{"formula": "orthorhombic ordered W0.5Mo0.5O2", "sg": "Cmmm, No. 65", "xc": "r2SCAN+U", "ΔEf [eV per atom]": -2.11}
{"formula": "trigonal titanium oxide Ti6O", "sg": "P-31c, No. 163", "xc": "r²SCAN", "volume [A^3/atom]": 15.2, "experimental value": "volume 15.49 Å³/atom (diffraction)"}
{"formula": "tetragonal lanthanum lead selenide La2PbSe", "sg": "P4/mmm, No. 123", "xc": "r2SCAN+rVV10", "volume [A^3/atom]": 32.4}
{"formula": "rhombohedral CsHg3Cd3GeAs3Se12", "sg": "R3, No. 146", "case": "temperature: 300", "xc": "r2SCAN+rVV10", "largest eigenvalue of κ_lat (r2SCAN, phonon BTE, T = 300 K) [W/m·K]": 0.55, "average lattice thermal conductivity κL at 300 K without isotope scattering (Boltzmann transport equation, r2SCAN) [W/m·K]": 0.52, "four-phonon (4ph) share of scattering among the phonons responsible for heat transport at 300 K from the Peierls–Boltzmann equation in r2SCAN [%]": 17.0, "phonon mean free path at which the normalized cumulative κL reaches 0.5 (BTE with r2SCAN, T = 300 K) [nm]": 17.5, "a-axis lattice thermal conductivity at 300 K (r2SCAN, phonon BTE) [W/m·K]": 0.50, "κL along b at 300 K (r2SCAN, phonon BTE) [W/m·K]": 0.50}
{"formula": "cubic indium uranium nitride In2UN4", "sg": "Fd-3m, No. 227", "xc": "r²SCAN", "volume [A^3/atom]": 14.4}
{"formula": "Li2Ti3Fe2Co2Ge3", "sg": "Imm2", "xc": "r2SCAN+rVV10", "shear modulus μ [GPa]": 114, "E-modulus [GPa]": 281}
{"formula": "triclinic yttrium tungstate", "sg": "P-1, No. 2", "xc": "HSE06", "calculated band gap [eV]": 5.25}
{"formula": "Cd3Sb2O8", "sg": "I41/a", "xc": "r²SCAN", "bulk elastic modulus [GPa]": 149}
{"formula": "hexagonal tantalum phosphide Ta2P", "sg": "P63/mmc, No. 194", "xc": "r²SCAN", "volume [A^3/atom]": 16.8}
{"formula": "hexagonal Ni2SbTe2", "sg": "P63/mmc, No. 194", "xc": "r2SCAN+rVV10", "calculated band gap [eV]": 0.00}
{"formula": "trigonal indium sulfide", "sg": "P3112, No. 151", "case": "temperature: 300", "xc": "Boltzmann equation in r2SCAN", "Tr(κL)/3 at 300 K from DFT (r2SCAN) and the Boltzmann transport equation [W/m·K]": 0.86, "r2SCAN BTE phonon thermal conductivity κph in the direction of poorest heat conduction at 300 K [W/m·K]": 0.79, "ratio of maximum to minimum directional lattice thermal conductivity at 300 K from the Boltzmann transport equation with the r2SCAN functional": 1.13, "mean ratio of phonon line width to phonon frequency at 300 K (DFT-BTE, r2SCAN) [%]": 6.70}
{"formula": "Sr2CaGe2N2", "sg": "P21/m", "xc": "derived from Boltzmann transport at a constant relaxation time (r2SCAN's bands fitted to HSE06's, with spin-orbit coupling), and from Boltzmann transport with scattering in proportion to the density of states (r2SCAN's bands fitted to HSE06's, with spin-orbit coupling)", "S (undoped, T = 300 K, consensus of the CRTA and DOS scattering models) [μV/K]": -2}
{"formula": "TaFeRuIn", "sg": "F-43m", "xc": "r²SCAN", "mass density [g/cm3]": 12.11, "energy relative to competing phases [meV per atom]": 134, "cohesive energy [eV per atom]": 5.45, "density of states at the Fermi level [per eV per atom]": 0.69}
{"formula": "tetragonal copper zinc gallium phosphide CuZnGaP2", "sg": "P-4m2, No. 115", "case": "temperature: 300", "xc": "Boltzmann equation in PET-MAD, on a structure that the potential relaxed and DFT didn't", "average phonon thermal conductivity at 300 K from Boltzmann transport with an ML potential [W/m·K]": 2.44, "BTE-calculated κ_latt in the direction of easiest heat flow at 300 K (ML interatomic potential) [W/m·K]": 2.56, "κL along the lowest-κ direction at 300 K (MLIP, BTE) [W/m·K]": 2.18, "MLIP-based Boltzmann-transport lattice thermal conductivity anisotropy (highest/lowest direction) at 300 K": 1.17, "average isotopically pure lattice thermal conductivity at 300 K (BTE, machine-learning potential) [W/m·K]": 2.45, "average fractional linewidth Γ/ω at T = 300 K from the phonon BTE with an ML potential [%]": 3.33}
{"formula": "hexagonal scandium zirconium vanadium boride ScZrVB6", "sg": "P-6m2, No. 187", "xc": "r²SCAN", "ΔEf [eV per atom]": -0.90}
{"formula": "monoclinic Cu3OF4", "sg": "C2/c, No. 15", "case": "temperature: 300", "xc": "HSE06", "remark": "without scattering by spins", "κph at 300 K along the most thermally conductive direction, from the BTE at the HSE06 level [W/m·K]": 7.69, "orientation-averaged phonon thermal conductivity at 300 K excluding phonon-isotope scattering (BTE with the HSE06 hybrid functional) [W/m·K]": 4.58, "300 K lattice thermal conductivity (LTC) along a from the Peierls–Boltzmann equation using HSE06 [W/m·K]": 3.14, "lattice contribution to the thermal conductivity along b at 300 K (Boltzmann transport, HSE06 hybrid functional) [W/m·K]": 4.13, "BTE-predicted c-direction phonon thermal conductivity κph at 300 K in HSE06 [W/m·K]": 7.68}